{"formula": "WTiO5", "sg": "I4mm", "xc": "PET-OMat-S (machine-learned potential)", "average volume per atom [Å^3/atom]": 18}
{"formula": "K5NBr2", "sg": "P4/mmm", "xc": "SevenNet-0 (machine-learned potential)", "average volume per atom [Å^3/atom]": 42}
{"formula": "W2MoGe3Si3", "sg": "I4mm", "xc": "revTPSS", "average volume per atom [Å^3/atom]": 14}
{"formula": "PbLi2NP", "sg": "P4/mmm", "xc": "PBE+D3(BJ)", "average volume per atom [Å^3/atom]": 15}
{"formula": "B2 FeV", "xc": "PBEsol", "average volume per atom [Å^3/atom]": 11, "experiment": "volume = 12.32 Å³/atom (diffraction)"}
{"formula": "SnZrSrBaO6", "sg": "F-43m", "case": "ε_biax = +2% in the (001) plane", "xc": "PET-MAD-S 1.6 (machine-learned potential)", "average volume per atom [Å^3/atom]": 15}
{"formula": "Mn2NF", "sg": "R-3m", "xc": "r2SCAN", "remark": "not the ground state; doubtful", "average volume per atom [Å^3/atom]": 12}
{"formula": "NaSbO2", "sg": "R-3m", "case": "at 4.5 GPa", "xc": "PBE", "average volume per atom [Å^3/atom]": 14}
{"formula": "Co16Ti6Si7", "sg": "Fm-3m", "xc": "PBE", "average volume per atom [Å^3/atom]": 12}
{"formula": "In2PAs", "sg": "P-4m2", "case": "ε_biax = +2.4% in the (001) plane", "xc": "PET-MAD-S 1.6+D3(BJ) (machine-learned potential)", "average volume per atom [Å^3/atom]": 27}
{"formula": "Mg2TeS", "sg": "P-4m2", "xc": "AM05", "average volume per atom [Å^3/atom]": 28}
{"formula": "Pd3IrPt2Ge3", "sg": "Pm", "case": "+1.5% biaxial strain in the (010) plane", "xc": "PBEsol", "average volume per atom [Å^3/atom]": 15}
{"formula": "LaSbTi2O6", "sg": "R3", "xc": "PBE", "average volume per atom [Å^3/atom]": 13}
{"formula": "InGa3Al2Sb6", "sg": "Cm", "case": "-1.6% uniaxial strain along [010]", "xc": "PET-MAD-S 1.6 (machine-learned potential)", "average volume per atom [Å^3/atom]": 30}
{"formula": "cubic V3Si", "case": "ε_biax = +0.5% in the (001) plane", "xc": "SevenNet-0 (machine-learned potential)", "average volume per atom [Å^3/atom]": 13, "experiment": "unstrained V3Si (Pm-3n): volume = 13.30 Å³/atom (diffraction)"}
{"formula": "Co2PtPdO4", "sg": "P2/m", "xc": "PBE", "average volume per atom [Å^3/atom]": 11}
{"formula": "Fe2Y", "sg": "P63/mmc", "case": "ε_biax = +1.5% in the (0001) plane", "xc": "SevenNet-l3i5 (machine-learned potential)", "average volume per atom [Å^3/atom]": 17}
{"formula": "CuGaSn", "sg": "I4mm", "xc": "PBE", "average volume per atom [Å^3/atom]": 19}
{"formula": "ZnMn2CdTe4", "sg": "R3m", "case": "-0.8% [11-20] uniaxial strain", "xc": "PBE", "average volume per atom [Å^3/atom]": 32}
{"formula": "Ge7C", "sg": "P-43m", "xc": "MACE-MPA-0 (machine-learned potential)", "average volume per atom [Å^3/atom]": 20}
{"formula": "MoWS2Se2", "sg": "Cm", "xc": "PBE+D3(BJ)", "average volume per atom [Å^3/atom]": 18}
{"formula": "AlOs2W", "sg": "Fm-3m", "xc": "r2SCAN", "average volume per atom [Å^3/atom]": 14}
{"formula": "Ga2MgSiO6", "sg": "P-6m2", "case": "at a pressure of 3 GPa", "xc": "PBE", "average volume per atom [Å^3/atom]": 10}
{"formula": "In3P2As", "sg": "Cc", "case": "+1% [001] uniaxial strain", "xc": "PET-OMat-S+D3(BJ) (machine-learned potential)", "average volume per atom [Å^3/atom]": 27}
{"formula": "Au2CoSn", "sg": "C2/m", "case": "at 0.5 GPa", "xc": "PBE", "remark": "doubtful: it relaxed to a cell whose proportions differ from the given one's by over 8%", "average volume per atom [Å^3/atom]": 19}
{"formula": "ZnMg5O6", "sg": "P31m", "case": "at a pressure of 20 GPa", "xc": "PBEsol", "average volume per atom [Å^3/atom]": 10}
{"formula": "Li2AgP", "sg": "P63/mmc", "xc": "PBE", "average volume per atom [Å^3/atom]": 16}
{"formula": "LuYSi2O7", "sg": "C2", "xc": "PBE", "average volume per atom [Å^3/atom]": 13}
{"formula": "InSc6N7", "sg": "R-3m", "case": "ε_biax = -1% in the (0001) plane", "xc": "PBEsol", "average volume per atom [Å^3/atom]": 11}
{"formula": "W3MoGeSi7", "sg": "Pm", "case": "-1% biaxial strain in the (010) plane", "xc": "r2SCAN", "average volume per atom [Å^3/atom]": 13}
{"formula": "Al2YN3", "sg": "Cmc21", "xc": "PBEsol", "average volume per atom [Å^3/atom]": 12}
{"formula": "InP", "case": "ε_biax = +1.5% in the (001) plane", "xc": "RPBE", "average volume per atom [Å^3/atom]": 28, "experiment": "unstrained InP (F-43m): volume = 25.03 Å³/atom (diffraction)"}